DFT results

Measurements on In0.5Al0.5P (alloy, F-43m) find a smallest direct gap of 2.69 eV (film, 5 K). We ran SCAN on ordered In0.5Al0.5P (P3m1) ((0001)-plane biaxial strain: -4.5%, cell clamped out of plane) and found that its computed minimum vertical band gap is 2.090 eV.